Computed values

Compound & Space group & Case & Functional & Remark & Result & expt. \\
\hline
FeAsS & P21/c & -3% biaxial strain in the (100) plane & optB88-vdW & doubtful & directional harmonic mean hole mass ⟨1/m_h*⟩⁻¹ 1.257 m0 & - \\
InGa3Al2N6 & No. 8 & (001) in-plane biaxial strain of +1.5% & DFT-PBE & - & volume 12 A^3/atom & - \\
La2Cl3I3 & No. 38 & +1.5% [100] uniaxial strain & PBE+D3(BJ) & - & volume 32 A^3/atom & - \\
cadmium iodide & - & freestanding sheet & revPBE+D3(BJ) & - & calculated energy band gap 2.5 eV & - \\
Eu3CoO4 & No. 221 & - & MACE-MPA-0 (machine-learned potential) & - & shear modulus (VRH average) 62.26 GPa; isotropic Young's modulus in the Voigt–Reuss–Hill (VRH) scheme 154.1 GPa; C11 204.5 GPa; C12 44.57 GPa; C44 52.62 GPa; Hill-averaged Poisson ratio 0.238 & - \\
KScZr2O6 & Amm2 & - & DFT-PBEsol & - & directional harmonic mean hole mass ⟨1/m_h*⟩⁻¹ 1.798 m0 & - \\
HfZrMo4 & F-43m & at 15 GPa & r2SCAN+D3(BJ)-ATM+SOC & - & DOS near E_F (about ±0.2 eV) 0.490 states/eV per atom & - \\
Cd2Zn3O5 & No. 160 & - & DFT-PBE & - & lattice constant a 3.390 Å; unit cell dimension c 42.59 Å; mass per unit volume 5.887 g/cm^3; mean NN distance 2.051 Å & - \\
BaSrZr2O6 & Pmm2 & - & rigid-ion Morse (force field) & doubtful; without LO-TO splitting & highest optical phonon frequency at Γ 871 cm-1 & - \\
Y4PTe3 & No. 221 & - & DFT-PBE & - & lattice constant a 6.053 Å; mass per unit volume 5.760 g/cm^3; mean NN distance 3.027 Å & - \\
beta-germanium tetrabromide & - & (001) in-plane biaxial strain of +3% & r2SCAN+D3(BJ) & - & volume 36 A^3/atom & unstrained GeBr4 (P21/c): volume = 34.68 Å³/atom (93 K, diffraction) \\
In2GaAlO6 & No. 187 & (11-20) in-plane biaxial strain of -2% & DFT (LDA) & doubtful & directional harmonic mean hole mass ⟨1/m_h*⟩⁻¹ 1.769 m0 & - \\